{"formula": "Mg₄PdRh", "sg": "#65", "xc": "PBEsol+DMFT", "computed band gap [eV]": 0.00}
{"formula": "Ga3AlSe3S", "sg": "P3m1", "xc": "rMGGAC", "computed minimum direct band gap [eV]": 2.586}
{"formula": "TiCoPtAl", "sg": "#119", "xc": "r²SCAN+rVV10", "density of electronic states g(E) within roughly 0.2 eV on either side of the Fermi level [states/eV per atom]": 0.317, "mean magnitude of the group velocity on the Fermi surface [10⁵ m/s]": 2.851}
{"formula": "NbCoNi₂Al₄", "sg": "#123", "xc": "MS-B86bl", "average volume per atom [Å^3/atom]": 13.2}
{"formula": "Mg4NiPdGe2", "sg": "P-6m2", "case": "on the lattice of Mg4PtPdGe2", "xc": "PBEsol", "density of electronic states g(E) within roughly 0.2 eV on either side of the Fermi level [states/eV per atom]": 0.278}
{"formula": "Mo₆SnPb", "sg": "#123", "xc": "PET-MAD-S 1.6 (machine-learned potential)", "formation energy per atom [eV per atom]": 0.45}
{"formula": "Hf5Cr2N3", "sg": "R-3m", "xc": "PET-OMat-S (machine-learned potential)", "average volume per atom [Å^3/atom]": 14.7}
{"formula": "LuGaB₂O₆", "sg": "#148", "xc": "HSE06", "computed minimum direct band gap [eV]": 7.042, "hole eff. mass (directional harmonic avg.) [m_e]": 1.831}
{"formula": "Ba₂Pt₂Pd₂Sb₃", "sg": "#119", "xc": "r2SCAN", "density of electronic states g(E) within roughly 0.2 eV on either side of the Fermi level [states/eV per atom]": 0.414, "VRH shear modulus G [GPa]": 30.44, "Young's modulus (Voigt–Reuss–Hill average) [GPa]": 81.19, "elastic constant C11 [GPa]": 119.5, "elastic constant C12 [GPa]": 50.77, "elastic constant C13 [GPa]": 65.59}
{"formula": "Sc₃Au₂Ga₄", "sg": "#12", "xc": "r²SCAN+SOC", "average volume per atom [Å^3/atom]": 18.1}
{"formula": "Ti₄N₃", "sg": "#139", "xc": "LDA", "density of electronic states g(E) within roughly 0.2 eV on either side of the Fermi level [states/eV per atom]": 0.523}
{"formula": "PtCuAl", "sg": "Imma", "case": "at 10 GPa", "xc": "r2SCAN", "lattice parameter a [Å]": 4.647, "b lattice parameter [Å]": 5.082, "lattice constant c [Å]": 6.477, "crystal density [g/cc]": 12.40, "mean distance to the closest neighbouring atom [Å]": 2.457, "minimum first-shell distance around Pt [Å]": 2.684}
{"formula": "MnRuRhGa", "sg": "#160", "xc": "rMS-RPBEl", "density of electronic states g(E) within roughly 0.4 eV on either side of the Fermi level [states/eV per atom]": 0.536, "maximum spin magnetic moment on a single atom [μB]": 3.346}
{"formula": "Zn₂SbNi₃O₈", "sg": "#166", "xc": "HSE06", "remark": "not the ground state", "density of electronic states g(E) within roughly 0.4 eV on either side of the Fermi level [states/eV per atom]": 0.129, "near-E_F spin polarization [%]": 100, "maximum spin magnetic moment on a single atom [μB]": 1.564}
{"formula": "ICl3", "sg": "P-1", "case": "at 1.5 GPa", "xc": "r²SCAN+rVV10", "computed band gap [eV]": 1.85}
{"formula": "Hf2VWNi2Si6", "sg": "Cm", "xc": "r2SCAN", "remark": "doubtful: the average over energy may be far from the value at the Fermi level itself, and can even change the other way", "density of electronic states g(E) within roughly 0.4 eV on either side of the Fermi level [states/eV per atom]": 0.468}
{"formula": "TaC", "sg": "#194", "case": "initial structure: NiAs type", "xc": "r2SCAN", "density of electronic states g(E) within roughly 0.2 eV on either side of the Fermi level [states/eV per atom]": 0.354, "mean magnitude of the group velocity on the Fermi surface [10⁵ m/s]": 5.241, "VRH shear modulus G [GPa]": 187.8, "Young's modulus (Voigt–Reuss–Hill average) [GPa]": 468.5, "energy relative to the rock-salt phase [meV per atom]": 336.2, "Poisson's ratio (Voigt–Reuss–Hill average)": 0.248, "experiment": "TaC (Fm-3m): shear modulus 221 GPa, Young's modulus 538 GPa (preferred value), Poisson's ratio 0.24 (experiment of Brown et al. 1966)"}
{"formula": "Ca₂Al₂Te₅", "sg": "#164", "xc": "PBEsol+D3(BJ)", "remark": "doubtful", "average electron effective mass [m_e]": 0.15}
{"formula": "Rh₃NiAl₆", "sg": "#38", "case": "pressurized to 4 GPa", "xc": "HSE06", "computed band gap [eV]": 0.00}
{"formula": "CoAu₅", "sg": "#65", "xc": "EAM (force field)", "remark": "not the ground state", "VRH shear modulus G [GPa]": 36.18, "Young's modulus (Voigt–Reuss–Hill average) [GPa]": 101.6, "Poisson's ratio (Voigt–Reuss–Hill average)": 0.404, "polycrystalline P-wave velocity [km/s]": 3.524, "shear sound speed (polycrystalline) [km/s]": 1.415, "Θ_D (elastic) [K]": 189.4}
{"formula": "Mn2Co3Sn", "sg": "P-3m1", "xc": "PBEsol+DMFT", "largest paramagnetic-state d-shell local moment at long times [μB]": 3.502, "maximum instantaneous local moment of a d shell [μB]": 3.666}
{"formula": "VMnAl₂", "sg": "#123", "case": "-1.5% biaxial strain parallel to (001)", "xc": "PBEsol", "lattice parameter a [Å]": 2.651, "lattice constant c [Å]": 7.585, "crystal density [g/cc]": 4.980, "mean distance to the closest neighbouring atom [Å]": 2.611, "minimum first-shell distance around Mn [Å]": 2.598, "first-shell Mn bond distance (max.) [Å]": 2.651}
{"formula": "SnSi3Sb4S4", "sg": "P1", "xc": "rev-vdW-DF2", "hole eff. mass (directional harmonic avg.) [m_e]": 0.659}
{"formula": "Hg₂Zn₂S₃Te", "sg": "#160", "case": "(112̄0) biaxial strain, ε_∥ = +1%, ε_⊥ = 0", "xc": "r2SCAN", "elastic strain energy [meV per atom]": 1.730, "average in-plane normal stress (+ tensile, − compressive) [GPa]": 1.298}